Compound & Space group & Method & Calculated band gap [eV] & experimental value \\
\hline
KLi2As & Pmmn & DFT-r2SCAN & 1.20 & - \\
RuSn2 & I4/mcm & DFT-PBEsol & 0.00 & - \\
Cu2SnSe2S & Cc & DFT-HSE06 & 0.52 & - \\
Ti6IrAu & Pm-3 & DFT-r2SCAN & 0.00 & - \\
chalcopyrite magnesium silicon arsenide & I-42d & DFT-HSE06 & 1.80 & band gap = 1.83 eV \\
LaZnSbO & P4/nmm & DFT-HSE06 & 0.59 & - \\
CaCrF6 & R-3 & r2SCANh & 2.24 & - \\
ZnBeSi2N4 & Pc & DFT-HSE06 & 6.04 & - \\
wurtzite-stannite Cu2CdGeS4 & Pmn21 & DD-RSH-CAM with spin-orbit coupling & 2.23 & band gap = 2.05 eV (orthorhombic) \\
cubic perovskite thallium manganese fluoride & - & DFT-HSE06 & 4.36 & - \\
Sc3Co2Ga9 & Immm & DFT-r2SCAN & 0.00 & - \\
Sr2HfO4 & P4_2/ncm & DFT-r2SCAN & 4.38 & - \\
LaAgMg2F8 & I4/mmm & DFT-HSE06 & 4.97 & - \\
Sr4GeAs4 & P-43n & DFT-HSE06 & 1.41 & - \\
SrGaTaO5 & C2/c & r2SCANh & 5.08 & - \\
MgMoO4·H2O & P-1 & DFT-HSE06 & 5.70 & - \\